Formula; Symmetry; System; Theory; Remark; Result; measured
AlPO₄; I-4; uniaxially strained by +2.4% along [110]; AM05; -; "strain energy Es 0.906 meV atom⁻¹; uniaxial stress (tension positive) 0.874 GPa"; -
B2 FeCo; Pm-3m; -; DFT (LDA); doubtful; mean Fermi speed 3.083 10⁵ m/s; -
FeS; P63/mmc; -; PBE+D2; -; volume 12 Å3/atom; volume 14.47 Å³/atom (diffraction)
Zr₄CrN₅; I4/m; -; SevenNet-l3i5 (machine-learned potential); -; "polycrystalline shear modulus in the Voigt-Reuss-Hill approximation 92.18 GPa; polycrystalline Young's modulus (Hill) 241.5 GPa; elastic modulus C11 329.4 GPa; elastic modulus C12 152.2 GPa; elastic modulus C13 128.7 GPa; elastic modulus C33 435.2 GPa"; -
La₂ScCoO₆; P4/mmm; P = 3 GPa; DFT-PBEsol; -; volume 12 Å3/atom; -
Sr2HfFeO6; Fm-3m; no spin; DFT-PBE; -; E − EFM (reference started ferromagnetic) 573.0 meV per Fe atom; -
wurtzite CuI; P63mc; +0.8% uniaxial strain along [0001]; DFT-PBE; -; "strain energy Es 0.279 meV atom⁻¹; uniaxial stress (tension positive) 0.477 GPa"; -
Sn5S2Se3; R-3m; -; DFT-PBE; -; volume 27 Å3/atom; -